Calculated properties

HSE06+D3 predicts that TlLaI (space group #164) has a calculated direct band gap of 1.154 eV.

HSE06 hybrid DFT predicts that the (11-20) surface of Li2Ba2SbBi (space group P-6m2) (4.9 Å film) has a calculated direct band gap of 1.060 eV.

r2SCAN+D3(BJ) predicts that a 2D slab of Li2TeI6 (space group #148) (1 layer) has a calculated direct band gap of 2.416 eV.

MVS gives Sn2Pb3Se5 (space group #166) a calculated direct band gap of 0.207 eV.

HISS gives the (100) facet of orthorhombic silver indium selenide (14.6 Å film) a calculated direct band gap of 1.808 eV. As measured, bulk AgInSe2 (chalcopyrite, I-42d) has a band gap of 1.2 eV (298 K).

DFT-LDA predicts that the (100) facet of Al2BP3 (space group #44) (3.6 Å film) has a calculated direct band gap of 1.873 eV.

HSE06 hybrid DFT gives a 2D slab of germanium diiodide (space group #166) (2 layers) a calculated direct band gap of 2.916 eV and a directionally averaged hole effective mass (harmonic mean) of 0.997 m₀. When bulk GeI2 (P-3m1) is measured, the band gap is 2.59 eV (optical measurement).

r2SCAN meta-GGA predicts that the (010) surface of Ba2GaSnAs (space group P21/m) (4.6 Å film) has a calculated direct band gap of 1.175 eV.

HSEsol predicts that rubidium tin trichloride (space group #11) has a calculated direct band gap of 3.835 eV.

HSE06 hybrid DFT predicts that the (110) facet of CdCaBaPAs (space group #36) (12.7 Å film) has a calculated direct band gap of 1.406 eV.

DFT (PBEsol) predicts that the (11-20) facet of Al2AsSb (space group #156) (8.3 Å film) has a calculated direct band gap of 1.219 eV.

r2SCAN meta-GGA predicts that Y2GeCl2 (space group R-3m) has a calculated direct band gap of 0.823 eV.

HSE12 gives InSc3N4 (space group #59) a calculated direct band gap of 2.047 eV.

DFT (PBEsol) gives the (110) facet of RaPo (space group #225) (12.9 Å film) a calculated direct band gap of 0.864 eV.

TM gives a 2D slab of Pt2SnS2Se4 (space group #12) (2 layers) a calculated direct band gap of 1.321 eV.

HSE06 hybrid DFT gives the (001) facet of scheelite scandium vanadate (10.5 Å film) a calculated direct band gap of 4.130 eV. In the lab, bulk ScVO4 (I41/amd) shows an optical gap of 3.49 eV (77 K, lowest band of the luminescence excitation spectrum).

r2SCAN+D4 predicts that the (100) facet of In5AsSb4 (space group #82) (20.3 Å film) has a calculated direct band gap of 0.737 eV.

rev-vdW-DF2 predicts that a 2D slab of MoWS3Se (space group #6) (1 layer) has a calculated direct band gap of 1.745 eV.

HISS predicts that the (11-20) facet of PbMgSSe (space group #187) (6.0 Å film) has a calculated direct band gap of 1.324 eV.

HSE06 hybrid DFT predicts that Sc4S5Se (space group #12) has a calculated direct band gap of 1.025 eV.

HSEsol predicts that the (110) facet of NaPSe3 (space group #12) (12.0 Å film) has a calculated direct band gap of 2.305 eV.

HISS predicts that Al4InP5 (space group #82) has a calculated direct band gap of 3.131 eV.

HSEsol predicts that a sheet of LaH2I (space group R-3m) (1 layer) has a calculated direct band gap of 3.337 eV and a directionally averaged hole effective mass (harmonic mean) of 0.762 m₀.

HSE06+D3(BJ) predicts that a sheet of In4S3Se3 (space group Pm) (2 layers) (remark: doubtful: the gap is so narrow that the bands may be crossed or inverted) has a calculated direct band gap of 0.138 eV.